Crystal, Space group, System, expt., Method, Remark, Result
Ga2AlBN4, P3m1, -, -, hybrid DFT (HSE06), -, theoretical smallest direct gap 4.280 eV; hole mass (harmonic mean over directions) 0.619 m_e; shear modulus (Hill average) 74.16 GPa; Young's modulus (Hill average) 200.5 GPa; elastic constant C11 307.4 GPa; elastic constant C12 217.2 GPa
Cs3Li2Cl5, Imm2, constrained to the Cs3Li2Br5 lattice, -, hybrid DFT (HSE06), -, theoretical smallest direct gap 5.691 eV
WMoS3Se, P3m1, P = 1 GPa, -, vdW-DF3-opt1, -, theoretical smallest direct gap 1.151 eV
CdSiS3, R-3, -, -, evGW0@r2SCAN, -, theoretical smallest direct gap 2.805 eV
La2Y2O4TeSe, Amm2, (001)-plane biaxial strain: -2%, -, LC-ωPBE, -, theoretical smallest direct gap 7.649 eV
Sn3Si5GeC3, Cm, (001)-plane biaxial strain: -3%, -, hybrid DFT (HSE06), -, "theoretical smallest direct gap 0.275 eV; energy relative to the unstrained cell 28.57 meV/atom; mean in-plane stress, positive in tension -8.739 GPa"
InAl4P5, R3m, -, -, OFR2, -, theoretical smallest direct gap 2.176 eV
RbKPdBr4, Pmmm, P = 1.5 GPa, -, r2SCANh, -, theoretical smallest direct gap 2.262 eV
BiP3S2Te4, R3m, -, -, rVV10, doubtful: the gap is so narrow that the bands may be crossed or inverted, theoretical smallest direct gap 0.149 eV
Cu2Sc2SeSTe2, C2, constrained to the Cu2Ga2SeSTe2 lattice, -, DFT (r2SCAN), -, theoretical smallest direct gap 1.213 eV
Cs3RbAu2Sb2, Pm, -, -, revM11, -, theoretical smallest direct gap 5.370 eV
MgBeZn2S4, P3m1, -, -, DFT-PBEsol, -, theoretical smallest direct gap 2.694 eV
Ca3AsIBr2, P4/mmm, -, -, DSH, -, theoretical smallest direct gap 2.978 eV
Cd3ZnSTe3, R3m, "+3% (11-20) biaxial strain, out-of-plane dimension fixed", -, hybrid DFT (HSE06), -, "theoretical smallest direct gap 0.931 eV; energy relative to the unstrained cell 17.13 meV/atom; mean in-plane stress, positive in tension 2.750 GPa"
Fr3CsBr4F4, Amm2, -, -, hybrid DFT (HSE06), -, theoretical smallest direct gap 4.028 eV
CdGaAlSeS2Te, P1, constrained to the MgGaAlSeS2Te lattice, -, DFT (r2SCAN), -, theoretical smallest direct gap 2.143 eV
N, C2221, -, "N2 (Pa-3): optical gap = 8.5 eV (film, 6 K, VUV absorption)", r2SCAN+D3(BJ)-ATM, -, theoretical smallest direct gap 8.178 eV
In5P2As2Sb, R3m, -, -, PBE0, -, theoretical smallest direct gap 0.402 eV
BaAu2TiTe4, I222, -, -, hybrid DFT (HSE06), -, theoretical smallest direct gap 1.415 eV; hole mass (harmonic mean over directions) 0.443 m_e
FeSi-type RuSi, -, uniaxial strain ε = -3% along [001], unstrained RuSi (P213): band gap = 0.31 eV (activated resistivity), DFT-PBEsol, doubtful: the gap is so narrow that the bands may be crossed or inverted, theoretical smallest direct gap 0.291 eV
RbNa5P2, P3m1, -, -, RS-DDH, -, theoretical smallest direct gap 0.756 eV
Zr3S2Se4, P-3m1, -, -, DD-r2SCANH, -, theoretical smallest direct gap 1.578 eV
Ag5AlF8, C2/m, -, -, M06-SX, -, theoretical smallest direct gap 2.745 eV
Zn3S2Se, R3m, (0001)-plane biaxial strain: +4.5%, -, DFT-PBEsol, -, theoretical smallest direct gap 1.446 eV